DFT results

## layered LiCoO2, [0001] axis strained uniaxially by +1.5%
PBEsol results
volume: 8.0 Å3/atom
lab value: unstrained LiCoO2 (R-3m): volume 8.04 Å³/atom (298 K, diffraction)

## ScTaN2F2 in P-4m2, at the lattice parameters of YTaN2F2
PBE results
remark: without LO-TO splitting
highest phonon wavenumber at q = 0 (without LO–TO splitting): 556 cm^-1

## NiAl in R-3m, started as CuPt type
PET-OMAD-S (machine-learned potential) results
volume: 12.2 Å3/atom
lab value: NiAl (Pm-3m): volume 11.96 Å³/atom (diffraction)

## MoCu in P4/nmm, on the lattice of TiCu
PBE results
N(E) within ~0.2 eV of E_F: 0.656 states/eV per atom
average Fermi velocity: 3.596 10⁵ m/s

## VWO5 in I4mm, at the lattice parameters of GeWO5
PBE results
N(E) within ~0.2 eV of E_F: 0.318 states/eV per atom

## MnNiF4 in Cmmm, +1.5% equibiaxial strain in (100)
PBEsol results
longest Ni bond length in the first coordination shell: 2.040 Å
strain along the (100) plane normal: -0.863 %

## InGaSb2 in Cm, Cm order with 56% unlike pairs
r2SCAN results
remark: doubtful: it includes the strain energy of another functional's geometry
E_f: -0.22 eV per atom

## HfNCl in R-3m, +1.5% biaxial strain in the (0001) plane
PBE+D3(BJ) results
volume: 17.2 Å3/atom

## Mg2CdZnO4 in P3m1, +2.4% equibiaxial strain in (11-20)
PBE results
strain energy E_s: 7.706 meV per atom
average in-plane stress (tensile positive): 4.068 GPa

## LaPd2Si in R-3m
optB86b-vdW results
N(E) within ~0.2 eV of E_F: 0.519 states/eV per atom
average Fermi velocity: 5.712 10⁵ m/s

## Ga2AsSb in P3m1, at the lattice parameters of In2AsSb
PBEsol results
average nearest-neighbor distance ⟨d_NN⟩: 2.676 Å
⟨d⟩ from the Ga site to its 4 NNs: 2.733 Å

## Rb4MnFe3F12 in Cmmm
PBE+U results
unit cell dimension a: 8.600 Å
unit-cell edge length b: 16.76 Å
unit-cell parameter c: 4.302 Å